Within BLYP, vanadium metal (Im-3m) is found to have a D(E) averaged from about 0.2 eV below to about 0.2 eV above EF of 1.928 states/eV per atom, an avg. Fermi velocity vF of 3.724 10⁵ m/s, a direction-averaged ωp of 7.955 eV and a product of resistivity and electron mean free path, averaged over directions of 3.515 10⁻¹⁶ Ω m². As measured, it has a plasma energy of 5.2 eV. MgTa2Zr (P4mm) was studied in r2SCAN-L, where its D(E) averaged from about 0.2 eV below to about 0.2 eV above EF equals 0.987 states/eV per atom. Within vdW-DF2, Zn4SnSb (P4/mmm) (remark: doubtful) is found to have a D(E) averaged from about 0.2 eV below to about 0.2 eV above EF of 0.437 states/eV per atom. Ti3Cu4 (I4/mmm) (uniaxial [001] strain of +1%) was studied in r2SCAN, where its D(E) averaged from about 0.2 eV below to about 0.2 eV above EF equals 0.404 states/eV per atom, its spin polarisation in the vicinity of the Fermi level equals -4.62 %, its max. atomic spin moment ms equals 0.402 μB, its ΔE vs. the undeformed cell equals 0.633 meV per atom and its σ (uniaxial, tension positive) equals 1.356 GPa. In experiments on unstrained Ti3Cu4 (I4/mmm), the ordered moment is 0.17 μB (single crystal, for Ti, 5 K, single-crystal neutron diffraction). Within r2SCAN, RbRaF6 (Pm-3) (uniaxial [001] strain of +2%) is found to have a D(E) averaged from about 0.2 eV below to about 0.2 eV above EF of 1.359 states/eV per atom, a ΔE vs. the undeformed cell of 0.590 meV per atom and a σ (uniaxial, tension positive) of 0.476 GPa. Within HSE06, CoAlSi (F-43m) is found to have a D(E) averaged from about 0.2 eV below to about 0.2 eV above EF of 0.456 states/eV per atom and an avg. Fermi velocity vF of 8.060 10⁵ m/s. Within HSE06, Ti4CN3 (Amm2) is found to have a D(E) averaged from about 0.2 eV below to about 0.2 eV above EF of 0.246 states/eV per atom, a spin polarisation in the vicinity of the Fermi level of 16.14 % and a max. atomic spin moment ms of 0.421 μB. HfRhPt (P63/mmc) was studied in HSE12s, where its D(E) averaged from about 0.2 eV below to about 0.2 eV above EF equals 0.440 states/eV per atom. Within LDA, NaZr2BiTe2 (R-3m) is found to have a D(E) averaged from about 0.2 eV below to about 0.2 eV above EF of 0.423 states/eV per atom. Within HISS+SOC, CaAuAgGe2 (I-4m2) is found to have a D(E) averaged from about 0.2 eV below to about 0.2 eV above EF of 0.252 states/eV per atom. Within MS-PBEl, Fe3PdO (Pm-3m) is found to have a D(E) averaged from about 0.2 eV below to about 0.2 eV above EF of 0.746 states/eV per atom, a spin polarisation in the vicinity of the Fermi level of -71.35 % and a max. atomic spin moment ms of 2.764 μB. Within MS2, LaSc3S4 (Pm-3m) is found to have a D(E) averaged from about 0.2 eV below to about 0.2 eV above EF of 0.565 states/eV per atom. Mg2NbCu3 (P4/mmm) was studied in r2SCAN+SOC, where its D(E) averaged from about 0.2 eV below to about 0.2 eV above EF equals 0.418 states/eV per atom. Within PBEsol, MgLaIrGe2 (I-4m2) is found to have a D(E) averaged from about 0.2 eV below to about 0.2 eV above EF of 0.471 states/eV per atom, a Voigt–Reuss–Hill shear modulus of 59.53 GPa, a Hill Young's modulus EH of 151.3 GPa, an elastic stiffness constant C11 of 165.6 GPa, an elastic stiffness constant C12 of 79.52 GPa and an elastic stiffness constant C13 of 78.40 GPa. Lu2Pd2Ge (Immm) was studied in HSE06, where its D(E) averaged from about 0.2 eV below to about 0.2 eV above EF equals 0.439 states/eV per atom. Within HSE06, TiZn2 (P-62m) (remark: doubtful: the average over energy may be far from the value at the Fermi level itself, and can even change the other way) is found to have a D(E) averaged from about 0.2 eV below to about 0.2 eV above EF of 0.208 states/eV per atom. Within AM05, Mn4Fe (I4/m) (at 6 GPa) is found to have a D(E) averaged from about 0.2 eV below to about 0.2 eV above EF of 1.430 states/eV per atom, a spin polarisation in the vicinity of the Fermi level of 38.25 % and a max. atomic spin moment ms of 2.058 μB. Within r2SCAN+SOC, Ta2MoIr (Fm-3m) is found to have a D(E) averaged from about 0.2 eV below to about 0.2 eV above EF of 0.641 states/eV per atom and an avg. Fermi velocity vF of 4.043 10⁵ m/s. Cu3AsS4 (P-43m) (+3% biaxial strain in the (111) plane) was studied in PBEsol, where its D(E) averaged from about 0.2 eV below to about 0.2 eV above EF equals 0.413 states/eV per atom, its ΔE vs. the undeformed cell equals 13.30 meV per atom and its average in-plane stress (σxx + σyy)/2 (tensile > 0) equals 3.780 GPa. ScIr2CuB2 (Cmmm) was studied in r2SCAN+D3(BJ)-ATM, where its D(E) averaged from about 0.2 eV below to about 0.2 eV above EF equals 0.471 states/eV per atom. Within WC, TiNiSi4 (R-3m) is found to have a D(E) averaged from about 0.2 eV below to about 0.2 eV above EF of 0.357 states/eV per atom. Pb2ZrNbO6 (R3m) was studied in PBEsol, where its D(E) averaged from about 0.2 eV below to about 0.2 eV above EF equals 0.397 states/eV per atom. Within LDA, ZrAl2Ge (I4/mmm) is found to have a D(E) averaged from about 0.2 eV below to about 0.2 eV above EF of 0.408 states/eV per atom and an avg. Fermi velocity vF of 5.076 10⁵ m/s. TaVSn2 (I4mm) (at p = 3 GPa) was studied in AM05, where its D(E) averaged from about 0.2 eV below to about 0.2 eV above EF equals 0.819 states/eV per atom and its avg. Fermi velocity vF equals 3.249 10⁵ m/s.